At the GGA-PBEsol level, MnMoF$_6$ [No. 148] shows an atomic volume of 14.3 Å³ per atom.
At the HSE level, MgPb$_2$I$_6$ [No. 12] shows a calculated VBM–CBM gap of 3.16 eV.
At the r²SCAN level, KLiZrF$_6$ [No. 149] (remark: without LO-TO splitting) shows a top zone-centre optical mode of 576 cm-1.
According to EAM (force field), Ta$_4$NiCo [No. 97] (uniaxial strain ε = +1.5% along [001]) has a lowest zone-center optical phonon frequency (negative if imaginary) of 68.96 cm-1.
Experiment gives unstrained Ta (Im-3m) a band gap of 0 eV (a metal, no gap). At the HISS+SOC level, tantalum metal [No. 229] (uniaxial strain ε = +2% along [001]) shows a calculated VBM–CBM gap of 0.00 eV.
At the GFN1-xTB (tight binding) level, Sn$_4$Ge$_7$Si [No. 156] (biaxial ε$_∥$ = -3%, (0001) plane) shows an atomic volume of 25.8 Å³ per atom.
At the PET-MAD-S 1.6 (machine-learned potential) level, In$_3$Al$_2$P$_3$As$_2$ [No. 44] shows a lowest zone-center optical phonon frequency (negative if imaginary) of 48.88 cm-1.
According to SOGGA, AlScIn$_2$N$_4$ [No. 12] has a harmonic mean of the directional hole effective masses of 0.467 m_0.
At the rev-vdW-DF2 level, AgTaCl$_6$ [No. 148] (at p = 1.5 GPa) (remark: without LO-TO splitting) shows a top zone-centre optical mode of 377 cm-1.
When Si0.5Ge0.5 (alloy, amorphous) is measured, the optical gap is 1.43 eV (film, hydrogenated a-Si,Ge:H, about 50 at.% Ge, magnetron sputtered, Tauc plot). At the GFN1-xTB (tight binding) level, wurtzite SiGe (at p = 1 GPa) shows a calculated VBM–CBM gap of 0.44 eV.
At the r²SCAN level, Mn$_3$Sn$_2$Al [No. 65] (remark: not the ground state) shows a mass per unit volume of 6.813 g/cc, a mean NN distance of 2.835 Å, a lattice constant a of 4.129 Å, a cell length b of 12.50 Å, a cell parameter along the c axis of 4.055 Å and an avg. NN distance at the Sn site (12 neighbors) of 2.936 Å.
According to r²SCAN, LaTi$_2$Zn [No. 123] (at the lattice parameters of LaSc$_2$Zn) (remark: doubtful) has a DOS near E$_F$ (about ±0.2 eV) of 1.387 states/eV per atom.
According to PBEsol+D3, CaClI [No. 12] (remark: without LO-TO splitting) has a top zone-centre optical mode of 246 cm-1.
At the r²SCAN level, K$_2$Li$_2$ThO$_4$ [No. 12] shows an electron effective mass of 0.58 m_0.
At the GGA-PBEsol level, La$_2$Lu$_2$S$_4$TeSe [No. 5] shows a formation energy from the elements of -1.92 eV per atom.
At the HSE level, FeNiP [No. 189] (remark: doubtful) shows an atomic volume of 11.8 Å³ per atom.